With DFT-PBEsol, we obtain for Au5Cl3Br2 (No. 71) an atomic volume of 21.5 A^3/atom.
Calculations on intermetallic Co2NiCu (No. 25) (-2.4% (001) biaxial strain) with DFT-PBEsol yield an atomic volume of 10.3 A^3/atom.
Calculations on the cadmium mercury zinc telluride Cd3Hg2Zn2Te7 (No. 160) (+2.25% (0001) biaxial strain) with DFT-PBE yield an atomic volume of 35.5 A^3/atom.
With DFT-r2SCAN, we obtain for intermetallic Cu2Al3 (No. 164) an atomic volume of 14.5 A^3/atom.
Calculations on intermetallic W5Mo3 (No. 155) with PET-OMat-S (machine-learned potential) yield an atomic volume of 16.3 A^3/atom.
With DFT-r2SCAN, we obtain for AlB2-type magnesium diboride (No. 191) (+1.5% [1-100] uniaxial strain) an atomic volume of 9.7 A^3/atom. In the lab, unstrained MgB2 (P6/mmm) shows a volume of 9.68 Å³/atom (diffraction).
With EAM (force field), we obtain for intermetallic TiCu (No. 12) (remark: doubtful: it relaxed to a cell whose proportions differ from the given one's by over 8%) an atomic volume of 15.3 A^3/atom. Measurements on TiCu (P4/mmm) find a volume of 14.08 Å³/atom (diffraction).
With SevenNet-l3i5 (machine-learned potential), we obtain for Ti4Nb2C3N3 (Pm) (-0.8% biaxial strain in the (001) plane) an atomic volume of 10.3 A^3/atom.
Calculations on ScTlSe2 (R-3m) (-2.4% uniaxial strain along [0001]) with PET-OMat-S (machine-learned potential) yield an atomic volume of 26.3 A^3/atom.
Calculations on AsTaO4 (No. 65) with DFT-r2SCAN yield an atomic volume of 12.1 A^3/atom.
Calculations on SnSi5C6 (No. 5) (at a pressure of 20 GPa) with DFT (LDA) yield an atomic volume of 10.2 A^3/atom.
Calculations on intermetallic Ag2CuIn (No. 187) (at a pressure of 4 GPa) with DFT-r2SCAN yield an atomic volume of 16.8 A^3/atom.
Calculations on double perovskite AgCs2AsCl6 with DFT-PBE yield an atomic volume of 29.5 A^3/atom.
With MACE-MPA-0 (machine-learned potential), we obtain for cobalt (Co) (No. 225) an atomic volume of 10.9 A^3/atom. Measurements on it find a volume of 11.17 Å³/atom (diffraction).
Calculations on scandium aluminate (ScAlO3) (No. 161) (-0.8% (0001) biaxial strain) with rigid-ion Morse (force field) yield an atomic volume of 9.9 A^3/atom. Measurements on unstrained ScAlO3 (Pnma) find a volume of 9.30 Å³/atom (293 K, diffraction).
With MACE-MPA-0 (machine-learned potential), we obtain for the barium iron molybdenum selenide Ba2FeMoSe6 (No. 87) (at a pressure of 6 GPa) an atomic volume of 23.4 A^3/atom.
With SevenNet-l3i5 (machine-learned potential), we obtain for tungsten(VI) oxide (WO3) (No. 129) an atomic volume of 14.5 A^3/atom. In the lab, it shows a volume of 13.83 Å³/atom (diffraction).
With DFT-PBE, we obtain for CuCdS2 (P-4m2) an atomic volume of 21.6 A^3/atom.
Calculations on the lead hafnium titanium oxide Pb2HfTiO6 (No. 123) with MACE-MPA-0 (machine-learned potential) yield an atomic volume of 13.5 A^3/atom.
Calculations on MgZnSi2O6 (Pmc21) with SevenNet-l3i5+D3(BJ) (machine-learned potential) yield an atomic volume of 8.3 A^3/atom.
With DFT-PBEsol, we obtain for CoAuNi2Si4 (Pm) (-1% biaxial strain in the (001) plane) an atomic volume of 12.7 A^3/atom.
Calculations on the lanthanum ruthenium germanide LaRu2Ge2 (No. 139) (-1% (110) biaxial strain) with MACE-MPA-0 (machine-learned potential) yield an atomic volume of 19.0 A^3/atom.
With DFT-PBEsol, we obtain for intermetallic Mn2FePtZn4 (No. 47) an atomic volume of 13.1 A^3/atom.
With PET-OMat-S (machine-learned potential), we obtain for the vanadium niobium nitride VNbN2 (No. 187) an atomic volume of 9.8 A^3/atom.
With PET-MAD-S 1.6 (machine-learned potential), we obtain for the scandium indium nitride ScInN2 (No. 123) an atomic volume of 12.0 A^3/atom.
Calculations on CuS (P42/mmc) with PET-OMAD-S (machine-learned potential) yield an atomic volume of 17.2 A^3/atom. Measurements on CuS (P63/mmc) find a volume of 16.82 Å³/atom (55 K, diffraction).
Calculations on intermetallic Fe3Co2Ni (No. 123) with DFT (LDA) yield an atomic volume of 10.6 A^3/atom.
With PBE+U, we obtain for the strontium manganese rhenium oxide Sr2MnReO6 (No. 225) an atomic volume of 13.3 A^3/atom.
Calculations on Ti2Ag (I4/mmm) (at 1.5 GPa) with CHGNet 0.3.0 (machine-learned potential) (remark: doubtful: it relaxed to a cell whose proportions differ from the given one's by over 8%) yield an atomic volume of 17.2 A^3/atom.
Calculations on intermetallic TaNbIr2 (No. 123) (-0.8% (001) biaxial strain) with DFT-r2SCAN yield an atomic volume of 15.7 A^3/atom.
Calculations on Bi2Cu2PNCl2 (No. 160) (at a pressure of 1.5 GPa) with rVV10 yield an atomic volume of 20.2 A^3/atom.
Calculations on zirconium germanate (ZrGeO4) (No. 115) (at a pressure of 3 GPa) with DFT-PBEsol yield an atomic volume of 10.4 A^3/atom. In the lab, ZrGeO4 (I41/a) at ambient pressure shows a volume of 10.41 Å³/atom (diffraction).